{"compound": "Ti3CAsN", "space_group": "P-3m1, trigonal", "system": "neutral N on the As site (NAs), 48-atom cell, from the pure elements", "method": "HSE06", "remark": "doubtful: it includes the strain energy of another functional's geometry", "formation enthalpy [eV]": 0.84}
{"compound": "CoCrFeO4", "space_group": "Imma, orthorhombic", "method": "PBEsol+DMFT", "remark": "not the ground state", "maximum dynamically screened moment of a d shell in the paramagnetic state [μB]": 4.748, "max. instantaneous d moment [μB]": 4.773}
{"compound": "InTaOBr4", "space_group": "C2, monoclinic", "method": "r2SCAN+rVV10", "conduction-band effective mass [m_0]": 0.78}
{"compound": "Ba2SiSe3S2", "space_group": "Cm, monoclinic", "method": "PBEsol", "heat of formation [eV atom⁻¹]": -1.26}
{"compound": "TiTaW", "space_group": "P3m1, trigonal", "system": "Hf incorporated on the Ta sublattice (HfTa), 1 in 9", "method": "HSE06", "substitutional energy [eV]": 0.67}
{"compound": "NaCd4As3", "space_group": "R-3m, rhombohedral", "system": "Al incorporated on the Cd sublattice (AlCd) (3-fold site), 1 in 16", "method": "PET-OMAD-S (machine-learned potential)", "substitutional energy [eV]": -0.39}
{"compound": "TiTaSb", "space_group": "I4/mmm, tetragonal", "system": "(001) facet, 7.1 Å film", "method": "r2SCAN+SOC", "calculated band gap [eV]": 0.00}
{"compound": "ordered Ga0.25Al0.75As0.75Sb0.25", "space_group": "P3m1, trigonal", "system": "(11-20) facet, 10.2 Å film", "method": "HSE06", "VBM depth below vacuum [eV]": 5.43}
{"compound": "ordered KNaS0.5Se0.5", "space_group": "P4mm, tetragonal", "system": "I incorporated on the S sublattice (IS), 1 in 4", "method": "LDA", "remark": "doubtful: it includes the strain energy of another functional's geometry", "substitutional energy [eV]": 1.16}
{"compound": "Ir2RhGa4", "space_group": "I4/mmm, tetragonal", "system": "Ru incorporated on the Rh sublattice (RuRh), 1 in 4", "method": "HSE06", "electronic density of states near the Fermi level (within about 0.4 eV) [states/eV per atom]": 0.303}
{"compound": "ZrSnSSe3", "space_group": "Pmn21", "method": "rev-vdW-DF2", "heat of formation [eV atom⁻¹]": -0.87}
{"compound": "RhPtNiGa", "space_group": "F-43m, cubic", "method": "PBEsol", "volume [A^3/atom]": 13.1}
{"compound": "ordered In0.75Ga0.25Se", "space_group": "R3m, rhombohedral", "system": "neutral Se vacancy (VSe) (site 3 of 4), 32-atom cell, from the pure elements", "method": "LDA", "remark": "doubtful: it includes the strain energy of another functional's geometry", "formation enthalpy [eV]": 2.72}
{"compound": "Sc8CAs3S3", "space_group": "R-3m, rhombohedral", "system": "Si incorporated on the As sublattice (SiAs), 1 in 6", "method": "r2SCAN+D3(BJ)-ATM", "remark": "doubtful: it includes the strain energy of another functional's geometry", "substitutional energy [eV]": 1.85}
{"compound": "Sr2SnO4", "space_group": "Cmce, orthorhombic", "system": "Lu incorporated on the Sr sublattice (LuSr), 1 in 8", "method": "HSE06", "calculated widest gap in the density of states around E_F [eV]": 3.801, "calculated HOMO-LUMO gap [eV]": 0.000, "experiment": "undoped Sr2SnO4 (Cmce): optical gap = 4.6 eV (roughly, at an unstated temperature, by optical absorption)"}
{"compound": "Sc5Si2Sb", "space_group": "Fmmm", "system": "neutral Sc vacancy (4-fold site), 32-atom cell", "method": "LDA", "electronic density of states near the Fermi level (within about 0.4 eV) [states/eV per atom]": 1.128}